First-principles data

- monoclinic Li4AlCr3O8 (lithium aluminum chromium oxide) in P2/m: r2SCAN+U V/N 8.6 Å³/atom
- tetragonal Li-Sm-Zn compound Li10Sm2Zn3 in I4/mmm: DFT-r2SCAN V/N 21.1 Å³/atom
- RbF·2H2O in Ama2: r2SCAN+rVV10 V/N 10.9 Å³/atom
- tetragonal TiFeBe2Ge (titanium iron beryllium germanide) in I4/mmm, no spin: DFT-r2SCAN V/N 11.6 Å³/atom
- hexagonal RbCuC2 (rubidium copper carbide) in P63/mmc: DFT-HSE06 V/N 31.4 Å³/atom; vs experimental value: RbCuC2 (P4/mmm): volume 24.47 Å³/atom (diffraction)
- KRu(PO4)2 in C2/m: DFT-r2SCAN V/N 13.9 Å³/atom
- elpasolite Cs2KCrF6: DFT-PBE V/N 19.2 Å³/atom; vs experimental value: volume 18.25 Å³/atom (diffraction)
- monoclinic NbReO4Cl4 in C2: r2SCAN+rVV10 V/N 20.9 Å³/atom
- PbO in Pmn21: rev-vdW-DF2 V/N 19.3 Å³/atom; vs experimental value: PbO (P4/nmm): volume 19.88 Å³/atom (300 K, diffraction)
- I2O5 in Fdd2: r2SCAN+D4 V/N 16.2 Å³/atom
- tetragonal Ba-Mg-Rh-Sn compound Ba2MgRhSn2 in P4/nmm: DFT-r2SCAN V/N 31.1 Å³/atom
- K2MgI4 in P21: r2SCAN+rVV10 V/N 42.2 Å³/atom
- monoclinic AgHgAsSe3 in Cc: r2SCAN+rVV10 V/N 24.6 Å³/atom
- orthorhombic CuMoCl4 (copper molybdenum chloride) in Cmcm: r2SCAN+U+rVV10 V/N 21.6 Å³/atom
- FeBrCl2 in Pnnm: r2SCAN+U+rVV10 V/N 22.9 Å³/atom
- Ca5CdSi2 in I4/mcm: DFT-r2SCAN V/N 29.0 Å³/atom
- cubic Nb-Tc-Au compound Nb6TcAu in Pm-3: DFT-r2SCAN V/N 17.5 Å³/atom
- triclinic Mg2ScRuO6 (magnesium scandium ruthenium oxide) in P1: DFT-r2SCAN V/N 10.7 Å³/atom
- Li4Co5O10 in C2/m: r2SCAN+U V/N 8.5 Å³/atom
- WSb2O6 in P-1: r2SCANh V/N 14.2 Å³/atom; vs experimental value: volume 14.04 Å³/atom (295 K, diffraction)
- Rb2LiVO4 in Fddd: DFT-r2SCAN V/N 17.8 Å³/atom; vs experimental value: Rb2LiVO4 (Cmc21): volume 17.05 Å³/atom (diffraction)
- orthorhombic strontium yttrium oxide in Cmcm: DFT-PBE V/N 15.1 Å³/atom; vs experimental value: SrY2O4 (Pnma): volume 14.58 Å³/atom (diffraction)
- hexagonal trichloroborane in P63/m: r2SCAN+D4 V/N 25.8 Å³/atom; vs experimental value: volume 26.21 Å³/atom (diffraction)
- rhombohedral Ag3FeCl6 (silver iron chloride) in R3: r2SCAN+rVV10 V/N 21.9 Å³/atom